trigonal CaPAsO6 in P312 by r²SCAN -> calculated Eg 5.07 eV
cubic Ga12Ti in Im-3 by HSE -> calculated Eg 0.00 eV
monoclinic CuAuO in P2_1/m by HSEsol -> calculated Eg 1.44 eV
monoclinic RhFeCaP2 in C2 by MS2 -> calculated Eg 0.00 eV
orthorhombic Al3Ni3RuTi in Amm2 by r²SCAN -> calculated Eg 0.00 eV
orthorhombic Sr3BaO3 in Imm2, (001) biaxial strain, ε = +1% by WC -> calculated Eg 0.23 eV
monoclinic VF4 in P2_1/c, magnetic ordering: ferromagnetic by HSE06+D3(BJ) -> calculated Eg 3.57 eV
monoclinic Lu5InN6 in C2/m, same cell size and shape as LaLu5N6 by HSE -> calculated Eg 1.86 eV
C4H10N2O4 in Pccn, +2% biaxial strain in the (010) plane, other dimensions held by HISS -> calculated Eg 7.92 eV
HP3-SiS2 by DD-r²SCANH -> calculated Eg 4.96 eV
tetragonal Cd2TlFe3 in P4/mmm by PBEsol+DMFT -> calculated Eg 0.00 eV
HfZrSe2Te2 in P-3m1, -0.5% biaxial strain in the (0001) plane by SCAN -> calculated Eg 0.00 eV
monoclinic Ni2FeTe4 in C2/m by r²SCAN -> calculated Eg 0.00 eV
Rh4LiGaGe2 in P4/mmm by LDA (VWN) -> calculated Eg 0.00 eV
orthorhombic ordered In0.75Al0.25Sb in Amm2 by HSE -> calculated Eg 0.71 eV
cubic SnNiRe in P-43m, at 10 gigapascals by GGA-PBEsol -> calculated Eg 0.00 eV
Pd6Au5Ag in P2/m by TM -> calculated Eg 0.00 eV
trigonal Co4W3Ta2 in P-3m1, same cell size and shape as Ta2W3Mo4 by BEEF-vdW -> calculated Eg 0.00 eV
orthorhombic NbBiO4 in Cmc2_1, ε_[010] = +1%, uniaxial by LAK -> calculated Eg 2.86 eV; vs experiment: unstrained NbBiO4 (phase not stated): band gap = 2.6 eV
rhombohedral InCuGe2O6 in R3 by r²SCAN+rVV10 -> calculated Eg 0.00 eV
rhombohedral TiZnF6 in R-3 by SCAN0 -> calculated Eg 7.53 eV
CdIn2GeAs4 in I-42m by TM -> calculated Eg 0.00 eV
rhombohedral MgGeO3 in R3, (0001) biaxial strain, ε = -1.2% by r²SCAN -> calculated Eg 3.58 eV; vs experiment: unstrained MgGeO3 (Pbca): optical gap = 5.68 eV (polycrystal, 295 K, diffuse reflectance)
GeBi2Sb2Te7 in P-3m1 by HSE -> calculated Eg 0.74 eV
rhombohedral CuCo4Ru2 in R3m by optPBE-vdW -> calculated Eg 0.00 eV
rhombohedral AgCaCl6 in R-3m by HSE -> calculated Eg 0.00 eV
monoclinic ZnCd3Mg2S6 in P2/m, ε_[001] = -2%, uniaxial by HSE06@PBE -> calculated Eg 1.13 eV
tetragonal CrRb3O8 in I-42m by HSE -> calculated Eg 3.96 eV
C6H5I2N in P212121, +2% biaxial strain in the (010) plane, other dimensions held by HSEsol+SOC -> calculated Eg 3.73 eV
monoclinic MgInLaTeSe2 in Pm by GGA-PBEsol -> calculated Eg 1.23 eV
SnGe2C3Si2 in P1, +2.4% biaxial strain in the (001) plane by r²SCAN0 -> calculated Eg 1.26 eV
tetragonal B2CSe in I-42d, same cell size and shape as B2CS by HSE -> calculated Eg 1.51 eV